{"compound": "hexagonal close-packed molybdenum", "method": "MACE-MPA-0 (machine-learned potential)", "atomic volume [Å³/atom]": 16.2, "experiment": "Mo (Im-3m): volume 15.58 Å³/atom (diffraction)"}
{"compound": "monoclinic MoVGe4", "space_group": "P21/m, No. 11", "system": "uniaxially strained by -3% along [100]", "method": "DFT (PBEsol)", "a-axis length [angstrom]": 6.115, "b lattice parameter [angstrom]": 3.438, "c-axis length [angstrom]": 8.573, "ρ_calc [g/cm3]": 8.060, "mean nearest-neighbour distance [angstrom]": 2.549, "smallest first-neighbour distance of vanadium [angstrom]": 2.518}
{"compound": "rock-salt scandium monosulphide", "method": "DFT (PBEsol)", "atomic volume [Å³/atom]": 17.0, "experiment": "volume 17.23 Å³/atom (diffraction)"}
{"compound": "rhombohedral Bi2Ag4Sr", "space_group": "R-3m, No. 166", "method": "DFT (PBE)", "E_form [eV per atom]": -0.21}
{"compound": "tetragonal Cu3AsSe4", "space_group": "I-42m, No. 121", "system": "uniaxially strained by +3% along [100]", "method": "DFT (PBE)", "density of states within about 0.2 eV of the Fermi energy [states/eV per atom]": 0.401, "strain energy [meV/atom]": 2.651, "longitudinal stress in uniaxial tension (+) or compression (−) [GPa]": 1.287}
{"compound": "hematite (diiron trioxide)", "system": "(0001) plane strained biaxially by +1.5%", "method": "DFT (PBE)", "strain energy [meV/atom]": 3.911, "mean in-plane normal stress in the tension-positive convention [GPa]": 4.346}
{"compound": "geikielite (magnesium titanium trioxide)", "method": "mBJ", "calculated direct gap E_g,dir [eV]": 4.512, "experiment": "band gap 3.7 eV (geikielite)"}
{"compound": "monoclinic Co2GeS2Se", "space_group": "P21, No. 4", "system": "(010) plane strained biaxially by -1.2%", "method": "PET-OMat-S (machine-learned potential)", "strain energy [meV/atom]": 4.407, "mean in-plane normal stress in the tension-positive convention [GPa]": -4.105}
{"compound": "monoclinic TaSi3C4", "space_group": "Cm, No. 8", "method": "DFT (PBE)", "smallest first-neighbour distance of tantalum [angstrom]": 2.172, "longest center-to-vertex distance in the Ta coordination polyhedron [angstrom]": 2.747}
{"compound": "cubic CoNiBe2", "space_group": "Fm-3m, No. 225", "method": "MACE-MPA-0 (machine-learned potential)", "E_form [eV per atom]": -0.38}
{"compound": "rhombohedral ordered CoGe0.25Si0.75", "space_group": "R3, No. 146", "system": "(0001) plane strained biaxially by +2%", "method": "DFT (PBEsol)", "ε_zz (z normal to the (0001) plane) [%]": -1.449}
{"compound": "rhombohedral Al2BiLaO6", "space_group": "R32, No. 155", "system": "(0001) plane strained biaxially by +2%", "method": "DFT (PBEsol)", "strain energy [meV/atom]": 10.95, "mean in-plane normal stress in the tension-positive convention [GPa]": 8.107}